At the HSE06 level, trigonal Mg$_{3}$CdO$_{4}$ (space group P3m1) (keeping the Mg$_{3}$ZnO$_{4}$ lattice) shows a theoretical band gap of 2.62 eV.
According to HISS, cubic BN ([001] axis strained by +3.6%, remaining dimensions unchanged) has a theoretical band gap of 6.30 eV. Experiment gives unstrained BN (cubic (zincblende), F-43m) a band gap of 6.0 eV (indirect).
According to HSE06, cubic Mn$_{3}$Si (space group Fm-3m) (-1.2% [001] uniaxial strain) has a theoretical band gap of 0.00 eV. When unstrained Mn3Si (Fm-3m) is measured, the band gap is 0 eV (metallic, no gap).
At the HSE06 level, orthorhombic InScO$_{3}$ (space group Imma) shows a theoretical band gap of 2.99 eV.
At the rVV10 level, monoclinic PbSnS$_{2}$ (space group Cm) shows a theoretical band gap of 0.67 eV. In the lab, PbSnS2 (Pnma) shows an optical gap of 1.05 eV.
At the AM05 level, monoclinic BiGaO$_{3}$ (space group Cm) (under biaxial strain of +1% in the (001) plane) shows a theoretical band gap of 2.16 eV.
At the HSE06 level, VSn (space group P6/mmm) shows a theoretical band gap of 0.00 eV.
At the HSE06 level, hcp Co (space group P6$_{3}$/mmc) ([1-100] axis strained by +2%, remaining dimensions unchanged) (remark: doubtful: it relaxed to a cell whose proportions differ from the given one's by over 8%) shows a theoretical band gap of 0.00 eV. Experimentally, unstrained Co (P63/mmc) has a band gap of 0 eV (a metal, no gap).
According to HSE06, trigonal LaScNi$_{2}$Ga$_{2}$ (space group P-3m1) (keeping the LaScNi$_{2}$Sn$_{2}$ lattice) has a theoretical band gap of 0.00 eV.
At the PBEsol+D3(BJ) level, orthorhombic Mg$_{3}$ZnO$_{4}$ (space group Pmmm) (under biaxial strain of -1.2% in the (001) plane) shows a theoretical band gap of 3.06 eV.
According to DD-RSH-CAM, tetragonal CsNaMg$_{2}$Sb$_{2}$ (space group P4mm) has a theoretical band gap of 1.62 eV.
At the GW (G0W0 from PBEsol) level, AgAlO2 (space group Pna21) (+4.5% uniaxial strain along [001], other dimensions held) shows a theoretical band gap of 2.16 eV. In experiments on unstrained AgAlO2 (orthorhombic β, Pna21), the band gap is 2.95 eV.
According to HSE06, monoclinic Al$_{2}$Si$_{2}$O$_{7}$ (space group C2/m) has a theoretical band gap of 7.35 eV.
At the r²SCAN level, orthorhombic YIn$_{2}$AlN$_{4}$ (space group Cmmm) shows a theoretical band gap of 0.90 eV.
According to r2SCAN+rVV10, InS (space group C2/m) has a theoretical band gap of 1.15 eV. In the lab, InS (β, orthorhombic, Pnnm) shows a band gap of 2.07 eV (indirect).
According to HISS, orthorhombic GaAl$_{3}$P$_{3}$Sb (space group Amm2) has a theoretical band gap of 1.27 eV.
According to DD-r2SCANH, fergusonite LuNbO4 (space group C2/c) has a theoretical band gap of 6.01 eV.
According to HISS+SOC, Zr2S4Br3Cl (space group P1) has a theoretical band gap of 2.70 eV.
At the HSE06 level, LiK2AlCl6 (space group Fm-3m) shows a theoretical band gap of 5.55 eV.
According to CAM-B3LYP, tetragonal KGaSnS$_{4}$ (space group I-4) (under biaxial strain of +0.75% in the (001) plane) has a theoretical band gap of 6.16 eV. In experiments on unstrained KGaSnS4 (cubic, Pa-3), the band gap is 2.1 eV.
At the HISS level, tetragonal PdAuAgIn (space group I-4m2) shows a theoretical band gap of 0.00 eV.
According to HSE06, tetragonal Mn$_{3}$SnAs (space group P-4m2) has a theoretical band gap of 0.00 eV.
According to PBEsol+SOC, tetragonal MnCo$_{2}$Pd (space group P4mm) (at 9 GPa) has a theoretical band gap of 0.00 eV.
At the LAK level, GaSb (space group C2/m) shows a theoretical band gap of 0.42 eV. In experiments on GaSb (cubic, F-43m), the band gap is 0.72 eV (300 K).
According to HISS, trigonal GePb$_{2}$ (space group P3m1) has a theoretical band gap of 0.00 eV.
At the r²SCAN level, rhombohedral BaTa$_{2}$As$_{2}$O$_{11}$ (space group R-3m) ((11-20) plane strained biaxially by +2.4%, remaining dimensions unchanged) shows a theoretical band gap of 3.20 eV.
According to HSE06, orthorhombic SrCa$_{3}$As$_{2}$ (space group Immm) has a theoretical band gap of 0.00 eV.
At the HSE06 level, Cu2MgSiS4 (space group I-42m) (on the lattice of Cu2CdSiS4) shows a theoretical band gap of 2.85 eV. When unstrained Cu2MgSiS4 (Pmn21) is measured, the band gap is 3.2 eV (powder, UV/Vis/NIR diffuse reflectance).
At the r2SCAN+SOC level, tetragonal MoPtAl$_{2}$ (space group P4/mmm) (keeping the MoCuAl$_{2}$ lattice) shows a theoretical band gap of 0.00 eV.
According to r²SCAN, tetragonal La$_{2}$InAl (space group P4/mmm) has a theoretical band gap of 0.00 eV.
At the LDA level, TlCdInI6 (space group P312) (remark: doubtful: it relaxed to a cell whose proportions differ from the given one's by over 8%) shows a theoretical band gap of 0.97 eV.
At the r2SCAN+D3(BJ) level, C2N2 (space group Pbca) shows a theoretical band gap of 4.95 eV.